Q: What does HSE06 hybrid DFT give for phosphorus at the oxygen position (site 3 of 5) in B-type scandium sesquioxide (1 in 27) (remark: doubtful: the result may have an error that comes from the set-up or the analysis)?
A: The mean distance from the doped site to its 4 nearest neighbours is 2.462 Å.

Task: estimate the r²SCAN+SOC result for the ScHfIr2 (110) surface [P4/mmm] (4.4 Å film).
Answer: work function 4.0 eV

Q: What does DFT (PBEsol) give for the barium calcium tungsten oxide (010) surface [C2/m] (11.8 Å film)?
A: The ionization energy is 5.3 eV.

Q: What does HSE06 hybrid DFT give for the RbAgO2 (100) surface [Cmcm] (7.0 Å film)?
A: The ionization energy is 4.9 eV.

Task: estimate the HSE06 hybrid DFT result for Si substituting for Ge in LaIr2GeP [Cmme] (1 in 6).
Answer: density of states within about 0.4 eV of the Fermi level 0.354 states/eV per atom

Task: estimate the BEEF-vdW result for Sc4Rh2CoNi [C2/m].
Answer: density of states within about 0.4 eV of the Fermi level 0.609 states/eV per atom

Q: What does optPBE-vdW give for the Nb5Mo3 (110) surface [P4/mmm] (11.3 Å film)?
A: The work function is 4.6 eV.

Task: estimate the vdW-DF result for the (0001) surface of Mg2Sc2Ag3 [R-3m] (14.2 Å film).
Answer: work function 3.2 eV

Task: estimate the vdW-DF-cx result for carbon at the nitrogen position (site 2 of 2) in B5N3P2 [Imm2] (1 in 21) (remark: doubtful: it includes the strain energy of another functional's geometry).
Answer: substitution energy 1.7 eV

Q: What does PET-OMAD-S+D3(BJ) (machine-learned potential) give for LiVSe2 [R3m]?
A: The shear modulus (Hill average) is 50.42 GPa, the Young's modulus (Hill average) is 124.8 GPa, the elastic constant C11 is 164.1 GPa, the elastic constant C12 is 50.72 GPa, the elastic constant C13 is 43.80 GPa and the elastic constant C33 is 117.8 GPa.

Q: What does r2SCAN meta-GGA give for Ba6Zn6Ge3Sn2Si [P-62m]?
A: The volume is 29 Å³/atom.

Task: estimate the SevenNet-0 (machine-learned potential) result for β-disodium disulfide [P63/mmc].
Answer: volume 23 Å³/atom
Experimentally, NaS (R-3m) has a volume of 26.23 Å³/atom (diffraction).

Q: What does EAM (force field) give for the Ag3Cu (11-20) surface [P-6m2] (4.2 Å film)?
A: The surface energy is 1.1 J/m2.

Q: What does HSE06 hybrid DFT give for a neutral selenium-on-bismuth antisite defect in MnBi2Se4 [I41/amd] (28-atom cell, from the pure elements) (remark: doubtful: it includes the strain energy of another functional's geometry)?
A: The formation energy is 2.5 eV.

Task: estimate the AM05 result for the BaPdS2 (110) surface [Cmcm] (17.0 Å film).
Answer: surface energy 0.4 J/m2

Q: What does DFT (PBEsol) give for the Li2SrSnSe4 (100) surface [I-42m] (3.5 Å film)?
A: The surface energy is 0.4 J/m2.

Q: What does r2SCAN meta-GGA give for a neutral platinum-on-iridium antisite defect in Sr6IrPt [P-31c] (32-atom cell, from the pure elements)?
A: The formation energy is -1.5 eV.

Q: What does DFT (PBEsol) give for cadmium at the tantalum position in ferroelectric lithium metatantalate [R3c] (1 in 8)?
A: The net spin moment of the cell is 0.994 μB and the largest spin moment on one atom is 0.137 μB.

Q: What does DFT-LDA give for carbon at the nitrogen position in anti-rutile dititanium nitride (1 in 8) (remark: doubtful: it includes the strain energy of another functional's geometry)?
A: The substitution energy is 2.8 eV.

Task: estimate the DFT-LDA result for a neutral silver vacancy in AgTeF6 [Fm-3m] (32-atom cell).
Answer: density of states within about 0.4 eV of the Fermi level 0.185 states/eV per atom

Task: estimate the HSE06 hybrid DFT result for P substituting for As in Ti2NiAs [P-1] (1 in 8).
Answer: substitution energy -0.7 eV

Task: estimate the HSE06 hybrid DFT result for scheelite zirconium orthogermanate.
Answer: lattice constant a 4.862 Å and lattice constant c 10.55 Å
When ZrGeO4 (I41/a) is measured, a = 4.866, c = 10.55 Å.

Q: What does TM give for Y3Ni2Ag3 [P-62m]?
A: The density of states within about 0.4 eV of the Fermi level is 0.648 states/eV per atom.

Task: estimate the HSE06 hybrid DFT result for Pb4AsI5 [C2/m].
Answer: formation energy -0.6 eV/atom